DFT results

h-MnYO3 (space group P6_3cm, No. 185) by r2SCAN+D3 => lattice constant a 6.097 Å, lattice constant c 11.428 Å; vs expt.: a = 6.149, c = 11.363 Å (hexagonal, 300 K, neutron powder diffraction)
rock-salt PbS by revTPSS => bulk modulus 57 GPa; vs expt.: bulk modulus 62.8 GPa (rocksalt (B1))
gamma-CuI by SCAN => longitudinal speed of sound 3.34 km/s, transverse speed of sound 1.68 km/s, Debye temperature 185 K; vs expt.: longitudinal speed of sound 2.797 km/s (zincblende, single crystal, 300 K, Hill average of single-crystal constants, ultrasonic pulse), Debye temperature 165 K (from elastic constants, from the elastic constants measured by Hanson et al.)
CdI2-type PdTe2 by B3LYP => lattice constant a 4.103 Å, lattice constant c 5.747 Å; vs expt.: a = 4.037, c = 5.126 Å (Cd(OH)2 type, 293 K, X-ray powder diffraction)
RbPSe6 (space group Pca2_1, No. 29) by r2SCAN+rVV10 => volume 28.8 Å³/atom; vs expt.: volume 28.92 Å³/atom (293 K, diffraction)
K4GeP4S12 (space group C2/c, No. 15), geometry: r2SCAN-rVV10 by HISS => calculated least direct gap 3.68 eV
trigonal Te (space group P3121), on the r2SCAN+rVV10 structure by DD-r2SCANH (remark: without spin–orbit coupling, which may invert its bands) => calculated band gap 0.43 eV; vs expt.: band gap 0.32 eV (hexagonal, electrical conductivity)
Ti-Au compound TiAu2 (space group I4/mmm, No. 139) by DFT-LDA => lattice constant a 3.387 Å, lattice constant c 8.372 Å; vs expt.: a = 3.419, c = 8.514 Å (C11b)